Simulation summary

ordered GaTe0.25Se0.75 (space group #156) was studied in PBEsol, where its hole effective mass mh* harmonically averaged over directions equals 0.125 m0.
Al3GaIn2P6 (space group #8) was studied in PET-MAD-S 1.6 (machine-learned potential), where its Hill-averaged shear modulus GH equals 41.49 GPa and its Young's modulus E in the Hill approximation equals 105.2 GPa.
Within PBE+D3(BJ), WMo3SeTe7 (space group Pm) (+1% uniaxial strain along [100]) is found to have a density of states within about 0.4 eV of the Fermi energy of 0.358 states/eV per atom, a strain-induced change in total energy of 0.919 meV/atom and an axial stress under uniaxial loading (tensile positive) of 1.243 GPa.
CN3Ti4 (space group #65) was studied in GFN1-xTB (tight binding), where its volume equals 9.4 Å3/atom.
Mo2CoAl (space group F-43m) (on the lattice of Cr2CoAl) was studied in LDA (remark: doubtful), where its density of states within about 0.2 eV of the Fermi energy equals 0.463 states/eV per atom.
VAsO5 (space group P-1) (+3% biaxial strain in the (001) plane) was studied in r2SCANh, where its calculated VBM–CBM gap equals 2.33 eV.
Within PBE0, InO4ScZn (space group #160) is found to have a calculated VBM–CBM gap of 4.20 eV.
An atomically thin sheet of InSScTe2 (+1% biaxial strain in its plane) was studied in PET-OMat-S (machine-learned potential), where its strain-induced change in total energy equals 1.453 meV/atom and its average in-plane stress σ2D (+ tensile, − compressive) equals 0.801 N/m.
CaSb2Zn2 (space group #164) was studied in PBE, where its E_form equals -0.45 eV/atom.
Mg2O6SiSn (space group #146) (+3% biaxial strain in the (0001) plane, other dimensions held) was studied in PBEsol+D3(BJ) (remark: doubtful), where its hole effective mass mh* harmonically averaged over directions equals 2.456 m0.
CdHgSTe (space group #123) (at 1.5 GPa) was studied in r²SCAN, where its density of states within about 0.2 eV of the Fermi energy equals 0.212 states/eV per atom and its Fermi velocity averaged over the Fermi surface equals 8.240 10⁵ m/s.
ordered Zr0.5Ti0.5Si2 (space group #38) (+2% biaxial strain in the (001) plane) was studied in r²SCAN, where its density of states within about 0.2 eV of the Fermi energy equals 0.231 states/eV per atom.
LaPd2P2 (space group I4/mmm) (+2.4% biaxial strain in the (001) plane) was studied in r²SCAN, where its density of states within about 0.2 eV of the Fermi energy equals 0.303 states/eV per atom, its strain-induced change in total energy equals 9.963 meV/atom and its average in-plane normal stress (+ tensile, − compressive) equals 3.695 GPa.
Within PBE, Heusler Co2MnSb (space group #225) is found to have a volume of 13.6 Å3/atom.
Within PBE, NaZrS2 (space group R3m) is found to have a ρ of 3.646 g/cm³, a mean nearest-neighbour distance of 2.676 Å, a lattice parameter along the a axis of 3.656 Å, a unit-cell parameter c of 21.05 Å and an average Na-site bond length (6 nearest neighbors) of 2.878 Å.
In the lab, NiSi (Pnma) shows a volume of 12.15 Å³/atom (diffraction). Within PET-OMAD-S (machine-learned potential), MnP-type NiSi (space group #62) is found to have a volume of 11.8 Å3/atom.
Measurements on Al (Fm-3m) find a shear modulus of 26.2 GPa (fcc), a Young's modulus of 70 GPa (bulk), a C11 of 108.2 GPa (fcc, single crystal, 298 K) and a C12 of 61 GPa (face-centred cubic, literature experiment). fcc Al was studied in LDA, where its density of states within about 0.2 eV of the Fermi energy equals 0.378 states/eV per atom, its Fermi velocity averaged over the Fermi surface equals 14.95 10⁵ m/s, its Hill-averaged shear modulus GH equals 35.92 GPa, its Young's modulus E in the Hill approximation equals 94.36 GPa, its stiffness matrix element C11 equals 125.7 GPa and its stiffness matrix element C12 equals 63.61 GPa.
O9SnSr3Ti2 (space group #123) was studied in optB88-vdW, where its volume equals 12.8 Å3/atom.
Within LDA, a sheet of Re3Se5S (remark: doubtful: it includes the strain energy of another functional's geometry) is found to have an E_form of -0.17 eV/atom.
Within PBE, O8TaTi3 (space group #10) (remark: doubtful) is found to have a density of states within about 0.4 eV of the Fermi energy of 0.358 states/eV per atom and a spin polarization near the Fermi level of 43.92 %.
Within r²SCAN, AlN3Sc2 (space group #71) is found to have a hole effective mass mh* harmonically averaged over directions of 0.418 m0.
Within optB86b-vdW, Co4HfSi4Zr (space group #12) (remark: doubtful: it includes the strain energy of another functional's geometry) is found to have an E_form of -0.79 eV/atom.
Bi2Ni3Sn2 (space group #8) (-2% biaxial strain in the (010) plane) was studied in LDA, where its strain-induced change in total energy equals 7.378 meV/atom and its average in-plane normal stress (+ tensile, − compressive) equals -3.403 GPa.
Within PET-OMat-S (machine-learned potential), Rb2AgInBr6 (space group Fm-3m) (+1.2% biaxial strain in the (001) plane) is found to have a volume of 34.9 Å3/atom.